CuIn3P2Se2 (P-4m2) | DFT (r2SCAN) | ρ_calc: 5.18 g/cm3 | formation energy ΔE_cp relative to the most competing phases: 5 meV atom⁻¹ | cohesive energy E_c: 3.33 eV atom⁻¹
lithium yttrium borate (P21/c) | DFT (r2SCAN) | bulk elastic modulus: 84 GPa
starovaite (KCu5V3O13) | r2SCAN+U | magnetic moment per atom: 0.00 μB/atom
inverse perovskite Sr3GeO (Pnma) | HSE06 with spin-orbit coupling where it matters, at 300 K | m*_DOS,h (HSE06): 0.38 m_e | conduction-band DOS effective mass from HSE06: 0.28 m_e
zincblende boron phosphide (F-43m), start: r²SCAN | GW (G0W0 from r2SCAN) | calculated E_g: 2.15 eV; vs observed: band gap 2.0 eV (298 K)
GePo2O6 (P21/c), (1 1 -1)-oriented surface | DFT (r2SCAN) | surface energy σ: 0.66 J/m²
trirutile-type lithium hexafluorogermanate | r2SCAN0 (remark: without LO-TO splitting) | ω_max(Γ): 703 cm-1
Gd2CoSn6 (Cmmm) | DFT (r2SCAN) | magnetic moment per atom: 0.00 μB/atom
cadmium cyanamide (R-3m) | first-order quasi-harmonic phonons in HSE06 (with r2SCAN's k-mesh correction) | V(300 K) from first-order QHA with HSE06: 13.53 A^3/atom | proportion of the positive thermal expansion contribution cancelled by negative-Grüneisen phonons at 300 K in HSE06: 0.00 %; vs observed: volume 13.10 Å³/atom (diffraction)
ZnWN2 (P63/mmc) | DFT (r2SCAN) | aa component of the lattice thermal conductivity tensor at 300 K (BTE with r2SCAN force constants): 22.37 W/m-K | κ_lat,b (300 K, BTE, r2SCAN): 22.37 W/m-K | c-axis phonon thermal conductivity κ_ph at T = 300 K (Boltzmann transport equation, r²SCAN meta-GGA): 7.06 W/m-K | κ-weighted median phonon MFP (r2SCAN, BTE, 300 K): 20.2 nm | direction-averaged phonon thermal conductivity of the isotopically pure crystal at 300 K from the Boltzmann transport equation with r2SCAN: 18.34 W/m-K | four-phonon (4ph) share of scattering among the phonons responsible for heat transport at 300 K from the Peierls–Boltzmann equation in r2SCAN: 20.0 %
rhombohedral BiAlO3 (R3c) | DFT (r2SCAN) | cell volume per atom: 11.1 A^3/atom
Sc4Bi3Se (R-3m) | DFT (r2SCAN) | modulus of rigidity (G): 40 GPa | E-modulus: 100 GPa
SnP2S6 (R3) | PBEsol, with the gap widened to HSE06's | electronic part of the relative permittivity after widening the bandgap to that of HSE06: 6.1 | static relative permittivity ε_r with the bandgap opened to match HSE06: 10.2
KLiZnO2 (C2/m), (0 0 1)-oriented surface | DFT (r2SCAN) | surface energy σ: 0.43 J/m²
Mo9NiSi6 (I-42m) | DFT (r2SCAN) | modulus of rigidity (G): 116 GPa | E-modulus: 301 GPa
orthorhombic bismuth ferrite | DFT (r2SCAN) | modulus of rigidity (G): 73 GPa | E-modulus: 192 GPa
ScAl3N4 (Amm2) | hybrid DFT (HSE06) | calculated E_g: 4.13 eV
Cu2GaAlO4 (P-3m1) | a model fitted to full electron-phonon transport (PBEsol, on bands fitted to HSE06's) | highest direction-averaged electron power factor (PF), modelled by a fit to full matrix elements: 9.0 μW/(cm K²)
Y3Cu2 (Cmmm) | r2SCAN+rVV10 | formation energy per atom: -0.15 eV atom⁻¹
Th3Cd2C (P4132), (3 1 0)-oriented surface | DFT (r2SCAN) | surface energy σ: 1.09 J/m²
wurtzite cadmium sulfide (P63mc) | a calculation of effective masses (r2SCAN on HSE06's structure, without spin-orbit coupling) | DOS effective mass of electrons m_de: 0.16 m_e | valence-band DOS effective mass: 2.00 m_e | average hole effective mass: 1.26 m_e | smallest vertical gap to the next band up among states near the conduction band edge: 1.50 eV | lightest principal electron mass: 0.16 m_e | heaviest principal electron mass: 0.17 m_e; vs observed: hole mass 0.8 m_e (300 K), electron mass 0.21 m_e (average weighted mass)
Mo2GaC MAX phase | DFT (r2SCAN) | relative spread of the superconducting gap over the Fermi surface (r2SCAN, with any SOC correction): 53 % | intrinsic London penetration depth from r²SCAN, with any correction for spin-orbit coupling: 51 nm | intrinsic coherence length ξ_0 (r²SCAN, SOC-corrected where applicable): 36 nm | λ⟨ω²⟩ (r2SCAN, with any SOC correction): 826 meV² | α²F-weighted log-average phonon energy from r2SCAN, including any correction for SOC: 20.4 meV
antimony selenide (Pnma) | MPB, on r2SCAN with the gap of HSE06 (remark: the shortest wavelength that was tried) | short-wavelength limit of anomalous group-velocity dispersion in a waveguide: 1016 nm
AgZn2InS4 (I-42m) | phonons at Γ and the response to a field (r2SCAN) | static permittivity entered in the AMSET transport calculation: 9.2 | effective polar optical phonon energy ħω_po: 38 meV